Calculated properties

crystal & space group & case & theory & remark & result & lab value \\
\hline
Ba2CaSe3 & P-3m1 & - & GGA-PBEsol & - & hole mass (harmonic mean over directions) 0.458 m_e; shear modulus (Hill average) 24.77 GPa; Young's modulus (Hill average) 62.45 GPa; elastic constant C11 72.38 GPa; elastic constant C12 24.69 GPa & - \\
NbSe$_{8}$Ta$_{3}$ & R3m & - & r²SCAN+D3(BJ) & - & volume 22.1 Å³ per atom & - \\
B$_{2}$La$_{2}$N$_{2}$NiPt & P-4m2 & - & r²SCAN & - & volume 13.7 Å³ per atom & - \\
MgPd$_{3}$Sc$_{2}$ & P4/mmm & uniaxial strain ∥ [110]: +3.6%, transverse dimensions constant & PET-OMat-S (machine-learned potential) & - & lowest optical phonon at the zone centre (negative if imaginary) 67.14 cm⁻¹ & - \\
FeNbO$_{6}$Pb$_{2}$ & P4/mmm & - & HSE & - & largest spin moment on one atom 4.187 μB & PbFe0.5Nb0.5O3 (alloy, rhombohedral perovskite, R3): ordered moment 0.8 μB (polycrystal, for Fe, 77 K, neutron diffraction) \\
B$_{2}$IrRhSr & I-4m2 & - & HSE & - & volume 16.1 Å³ per atom & - \\
MgTiCuZn & F-43m & - & WC & - & volume 14.7 Å³ per atom & - \\
Ti3Te2 & I4/mmm & on the lattice of Hf3Te2 & HSE06+D3(BJ) & without LO-TO splitting & top optical phonon 316 cm⁻¹ & - \\
AuPdScZn & F-43m & - & mBEEF & - & density of states within about 0.2 eV of the Fermi level 0.433 states/eV per atom; mean Fermi velocity 7.571 10⁵ m/s & - \\
CaMoO$_{8}$SrW & I-4 & - & HSE & - & calculated band gap 5.40 eV & - \\
AlGaLi$_{2}$S$_{3}$Se & P1 & - & PET-OMat-S+D3(BJ) (machine-learned potential) & - & energy of formation -1.19 eV per atom & - \\
Pb5S3Se2 & R-3m & - & SevenNet-l3i5 (machine-learned potential) & without LO-TO splitting & top optical phonon 225 cm⁻¹ & - \\
KNbO3 & P4mm & -4.5% uniaxial strain along [001], other dimensions held & GGA-PBEsol & doubtful: two programs disagree under PBEsol & lowest optical phonon at the zone centre (negative if imaginary) -195.1 cm⁻¹ & - \\
B2 CuPd & Pm-3m & - & PET-OMAD-S (machine-learned potential) & - & shear modulus (Hill average) 47.60 GPa; Young's modulus (Hill average) 130.5 GPa; elastic constant C11 184.9 GPa; elastic constant C12 159.4 GPa; elastic constant C44 105.3 GPa; Poisson's ratio (Hill average) 0.370 & - \\
B19 PtV & - & -0.8% uniaxial strain parallel to [010] & MGGAC & - & density of states within about 0.2 eV of the Fermi level 1.008 states/eV per atom; mean Fermi velocity 3.265 10⁵ m/s & - \\
CaCl$_{2}$N$_{2}$ & C2/m & under biaxial strain of +0.8% in the (001) plane & r²SCAN+rVV10 & - & energy relative to the unstrained cell 0.404 meV/atom; mean in-plane stress, positive in tension 0.310 GPa & - \\
ClCsF$_{2}$ & C2/m & - & PET-MAD-S 1.6+D3(BJ) (machine-learned potential) & - & volume 27.6 Å³ per atom & - \\
CuGe$_{2}$NiY & I-4m2 & - & GGA-PBEsol & - & calculated band gap 0.00 eV & - \\
KInW$_{2}$O$_{8}$ (potassium indium tungstate) & P-3m1 & - & HLE17 & - & calculated smallest direct gap 4.742 eV & - \\
Ge$_{3}$Pb$_{2}$SiSn$_{4}$ & R3m & - & GGA-PBEsol & doubtful: the cell and its end members may not have kept one structure & energy of mixing from Sn4Ge3Si3 and Sn4Ge3Pb3 in the R3m structure 50.90 meV/atom & - \\
Cu$_{5}$NiSb$_{3}$Sn$_{3}$ & R3 & - & TPSS & - & density of states within about 0.4 eV of the Fermi level 0.399 states/eV per atom & - \\
Ge$_{2}$VW$_{3}$ & P4/mmm & - & rev-vdW-DF2 & - & volume 15.2 Å³ per atom & - \\
CuIrMoV & Pmmm & - & HSE & - & density of states within about 0.2 eV of the Fermi level 0.446 states/eV per atom; mean Fermi velocity 5.694 10⁵ m/s; shear modulus (Hill average) 112.7 GPa; Young's modulus (Hill average) 296.0 GPa; Poisson's ratio (Hill average) 0.313; longitudinal speed of sound in a polycrystal 5.768 km/s & - \\
RhCu3 & P-6m2 & - & MACE-MPA-0 (machine-learned potential) & - & bulk modulus 149 GPa & - \\
BiGeY & Cmcm & - & GGA-PBEsol & - & density of states within about 0.2 eV of the Fermi level 0.378 states/eV per atom; shear modulus (Hill average) 41.16 GPa; Young's modulus (Hill average) 103.1 GPa; Poisson's ratio (Hill average) 0.252; longitudinal speed of sound in a polycrystal 3.868 km/s; transverse speed of sound in a polycrystal 2.226 km/s & - \\
ScZn2Ga & P4/mmm & - & GGA-PBEsol & - & lowest optical phonon at the zone centre (negative if imaginary) 116.2 cm⁻¹; resistivity from phonons at 300 K (in the basal plane) 16.34 μΩ cm; resistivity from phonons at 300 K (along c) 15.27 μΩ cm; electron-phonon coupling constant λ 0.491; electrons' mean free path at 300 K 6.151 nm & - \\
tetragonal silver thiogallate & - & -0.75% uniaxial strain parallel to [001] & r²SCAN & - & volume 21.5 Å³ per atom & unstrained AgGaS2 (I-42d): volume 21.30 Å³/atom (diffraction) \\
Cd2SnHgS2Te2 & Cm & - & BEEF-vdW & - & energy of formation -0.30 eV per atom & - \\
LiNbO3-type magnesium metatitanate & - & - & PET-OMAD-S (machine-learned potential) & - & shear modulus (Hill average) 72.56 GPa; Young's modulus (Hill average) 190.1 GPa; elastic constant C11 298.9 GPa; elastic constant C12 124.7 GPa; elastic constant C13 110.4 GPa; elastic constant C33 227.3 GPa & - \\
HfNbGaC & P-3m1 & - & SevenNet-l3i5 (machine-learned potential) & without LO-TO splitting & top optical phonon 527 cm⁻¹ & - \\
Na$_{2}$O$_{6}$SeSi & R3 & - & GGA-PBEsol & - & elastic constant C33 136.0 GPa; elastic constant C44 35.05 GPa; Poisson's ratio (Hill average) 0.256; longitudinal speed of sound in a polycrystal 6.838 km/s; transverse speed of sound in a polycrystal 3.918 km/s; elastic Debye temperature 589.0 K & - \\
C$_{6}$Nb$_{3}$Ta$_{2}$W & P3m1 & - & GGA-PBEsol & - & bulk modulus 340 GPa & - \\